Computed values

## Cu3Ag2Co3 (Cm, no. 8), neutral Va_Cu (next to 3 Ag, 5 Co and 4 Cu), simulation box of 24 atoms
DFT-r2SCAN results
density of states within about 0.4 eV of the Fermi level: 0.572 states/eV per atom
spin polarisation near the Fermi level: -51.44 %
net spin moment of the cell: 17.11 μB
largest spin moment on one atom: 1.986 μB

## V6Ge2P (P31m, no. 157), neutral Va_Ge, simulation box of 27 atoms
MS0 results
density of states within about 0.4 eV of the Fermi level: 0.686 states/eV per atom

## L21-AlNi2Ti
DFT-PBEsol results
volume: 12 Å³ per atom

## AlMn2O6, (10-10)-oriented film, ca. 8 Å thick, in the ordered crystal's own setting, outermost Mn sites occupied by Fe
DFT-PBEsol results
work function: 6.3 eV

## RhLaMgSi2 (I-4m2, no. 119), (100)-oriented surface, 8.2-Å-thick slab
r2SCAN+SOC results
density of states within about 0.2 eV of the Fermi level: 0.615 states/eV per atom

## Y2CuGa (P4/mmm), (110) surface, 4.9 Å film
r2SCAN+SOC results
surface energy: 1.1 J/m²

## La2Se3 (lanthanum(III) selenide) (P2_1/m, no. 11), (100)-oriented surface, 8.2-Å-thick slab
DFT-PBEsol results
ionization potential: 5.2 eV

## TaGe (P2_13, no. 198), (001)-oriented surface, 7.6-Å-thick slab
DFT-HSE06 results
remark: doubtful: it includes the strain energy of another functional's geometry
surface energy: 2.1 J/m²

## triclinic bismuth tantalate
DFT-HSE06 results
lattice constant a: 5.588 Å
lattice constant b: 7.708 Å
lattice constant c: 7.811 Å
lab value: a = 5.588 Å (neutron powder diffraction, on the paper's own axes)

## Ir2La7Te2 (Imm2, no. 44)
vdW-DF-C09 results
density of states within about 0.4 eV of the Fermi level: 1.031 states/eV per atom

## Bi2In6Ni (P-62m, no. 189)
DFT-r2SCAN results
lattice constant a: 7.963 Å
lattice constant c: 4.231 Å
density: 8.331 g/cm³
mean distance to the nearest neighbour: 2.864 Å
shortest distance between two atoms: 2.775 Å

## ScRbS2 (R-3m, no. 166), (11-20)-oriented surface, 5.7-Å-thick slab
r2SCAN+D3(BJ)-ATM results
theoretical smallest direct gap: 1.835 eV